Calculated properties

compound	space group	case	theory	remark	largest spin moment on one atom [μB]	experimental value
α′-NaV2O5	-	initial space group Pmmn	PBE+U	-	0.645	-
SrBaRu2O6	Fm-3m, no. 225	-	PBEsol	doubtful	0.976	-
Cu2SnGeO6	R3, no. 146	-	HSE06	-	0.750	-
GdEu2VC7	Cmcm	-	PBE+U	-	6.890	-
MgNi3V4O12	C2/m	-	PBE+U	-	1.760	-
Rb4Co7Ge2	R-3m	-	PBE	-	1.830	-
NaCrSe2	R-3m	-	r2SCAN	-	3.174	ordered moment 2.36 μB (for Cr, powder neutron diffraction)
CrMn4In	P6_3mc, no. 186	-	PBE	-	2.130	-
MnAl	Pm-3m	on the lattice of MnPt	WC	-	2.677	unstrained MnAl (τ, P4/mmm): ordered moment 1.94 μB (for Mn)
rutile-type NiF2	-	-	PBEsol+U	-	1.750	ordered moment 2 μB (tetragonal, for Ni, 23 K)
Ba2NiB6O12	R-3, no. 148	-	PBE	-	1.627	-
Sr2MnO4	I4/mmm	+1.6% biaxial strain in the (001) plane	r2SCAN+rVV10	-	2.784	unstrained Sr2MnO4 (K2NiF4 type, I4/mmm): ordered moment 2.42 μB (for Mn, along c, neutron diffraction)
SnMn3O7	P21/m	-	PBE+U	-	3.940	-
NaMnO2	P-1	-	LDA	-	3.725	ordered moment 2.92 μB (for Mn, neutron powder diffraction)
Co2ZnNb2O8	C2/c	-	r2SCAN	-	2.620	-
MnZnS2	P-3m1, no. 164	-	r2SCAN	not the ground state	4.374	-